Calculated properties

[r2SCAN meta-GGA] IrSi2 (No. 12): density of states within about 0.2 eV of the Fermi energy = 0.284 states/eV per atom
[r²SCAN+rVV10] Li2WS4 (No. 121): lattice constant a = 6.035 Å, c-axis length = 9.255 Å, density = 3.211 g/cc, average nearest-neighbor distance ⟨d_NN⟩ = 2.278 Å
[rev-vdW-DF2] Nb7Sn (No. 139): volume = 18.6 Å³/atom
[revTPSS] LaCuSb2O7Cl (No. 123): density of states within about 0.4 eV of the Fermi energy = 0.269 states/eV per atom, spin polarisation in the vicinity of the Fermi level = -37.96 %, highest spin magnetic moment among all atomic sites = 0.639 μ_B
[PET-OMat-S (machine-learned potential)] HfW3C2N2 (C2/m): incompressibility = 309 GPa
[WC] Li2AuBi (No. 63): density of states within about 0.2 eV of the Fermi energy = 0.137 states/eV per atom
[HSE03] Ag5Mg3 (No. 12), on the lattice of Ag5Ga3: density of states within about 0.2 eV of the Fermi energy = 0.241 states/eV per atom
[PET-OMat-S (machine-learned potential)] Ir2Co3Ag (No. 156): E_form = 0.15 eV per atom
[MACE-MPA-0 (machine-learned potential)] Fe2Ir2Pd3 (No. 160) (remark: without LO-TO splitting): highest phonon wavenumber at q = 0 (without LO–TO splitting) = 260 cm^-1
[r2SCAN meta-GGA] MgHf2Ni9 (No. 123), +1.6% biaxial strain in the (001) plane: theoretical electronic band gap = 0.00 eV
[DFT (PBEsol)] K3TaSeTe3 (No. 160): m_e* = 0.94 m_0
[DFT-LDA] chlorogermane (No. 36), at 3 GPa: theoretical lowest direct bandgap = 4.347 eV
[DFT (PBEsol)] bismuth oxide (No. 159): volume = 15.3 Å³/atom; vs measured: Bi2O3 (P-421c): volume 16.88 Å³/atom (diffraction)
[r2SCAN meta-GGA] Al3ScO6 (No. 148): polycrystalline shear modulus in the Voigt-Reuss-Hill approximation = 86.12 GPa, isotropic Young's modulus in the Voigt–Reuss–Hill (VRH) scheme = 228.4 GPa, elastic stiffness coefficient c11 = 326.5 GPa, elastic stiffness coefficient c12 = 161.2 GPa, elastic stiffness coefficient c13 = 168.9 GPa
[MACE-MPA-0 (machine-learned potential)] CdTiP2O8 (No. 12): polycrystalline shear modulus in the Voigt-Reuss-Hill approximation = 39.09 GPa, isotropic Young's modulus in the Voigt–Reuss–Hill (VRH) scheme = 95.94 GPa, Hill-averaged Poisson ratio = 0.227, speed of sound (longitudinal, polycrystalline) = 5.443 km s⁻¹, shear sound speed (polycrystalline) = 3.234 km s⁻¹, Debye characteristic temperature from elastic data = 453.8 K
[r2SCAN meta-GGA] MgCr3VTe8 (No. 160): net magnetic moment μ = 0.72 Bohr magnetons per atom
[r2SCAN meta-GGA] In3Ga3P2As4 (P3m1), +0.8% biaxial strain in the (11-20) plane: strain along the (11-20) plane normal = -0.475 %
[HSE06 hybrid DFT] yttrium fluorosulfide (No. 194): E_form = -3.22 eV per atom
[PBEsol+DMFT] MgCoSn2 (Cmcm), on the lattice of MgIrSn2: theoretical electronic band gap = 0.00 eV
[DFT (PBEsol)] Cd2Mn2SSe3 (P1), +2.4% uniaxial strain along [001]: volume = 24.9 Å³/atom
[PET-OMat-S (machine-learned potential)] UNi5 (F-43m), +3% biaxial strain in the (111) plane (remark: without LO-TO splitting): highest phonon wavenumber at q = 0 (without LO–TO splitting) = 377 cm^-1
[PBEsol+DMFT] CdTa2Mo (P4/mmm): maximum long-time d-shell magnetic moment in the paramagnetic phase = 0.057 μ_B, maximum instantaneous local moment of a d shell = 1.658 μ_B, QP mass enhancement = 1.016
[HSE06 hybrid DFT] VWB2 (No. 38) (remark: doubtful: it includes the strain energy of another functional's geometry): E_form = -0.74 eV per atom
[HSE06+D3] Ga3Se2S (No. 156), +1.5% biaxial strain in the (0001) plane, other dimensions held: theoretical electronic band gap = 1.66 eV
[DFT-LDA] ScZr3Cu4 (No. 139), I4/mmm order with 50% unlike pairs (remark: doubtful: it includes the strain energy of another functional's geometry): configurational energy (P4/mmm ordering taken as zero) = 7.114 meV/atom
[MACE-MPA-0 (machine-learned potential)] hexagonal Mn3Ge (P63/mmc), +0.75% uniaxial strain along [0001]: volume = 11.9 Å³/atom
[r2SCAN meta-GGA] Re3Pt12Ni (P4/mmm): density = 20.50 g/cc, average nearest-neighbor distance ⟨d_NN⟩ = 2.740 Å, lattice constant a = 3.921 Å, c-axis length = 15.59 Å, average nearest-neighbor distance at the 12-coordinate Ni site = 2.761 Å
[HSE06 hybrid DFT] Cs2GaInI6 (No. 123): density of states within about 0.2 eV of the Fermi energy = 0.179 states/eV per atom
[HSE06 hybrid DFT] Ba2SnP2 (No. 71) (remark: doubtful: it includes the strain energy of another functional's geometry): E_form = -0.84 eV per atom
[HSE06 hybrid DFT] IrCo6Ni5 (Cmmm), +4.5% uniaxial strain along [001]: density of states within about 0.4 eV of the Fermi energy = 0.410 states/eV per atom, spin polarisation in the vicinity of the Fermi level = -43.59 %, highest spin magnetic moment among all atomic sites = 2.210 μ_B
[r2SCAN meta-GGA] In2B2Al3As7 (No. 160), -2% biaxial strain in the (0001) plane: lattice constant a = 3.857 Å, c-axis length = 69.07 Å, density = 4.795 g/cc, average nearest-neighbor distance ⟨d_NN⟩ = 2.312 Å, min. B–1NN distance = 2.055 Å, longest B bond length in the first coordination shell = 2.079 Å
[HSEsol] CuPN2 (No. 122), +2.4% biaxial strain in the (001) plane: theoretical lowest direct bandgap = 3.746 eV, optical transition energy (median) = 9.892 eV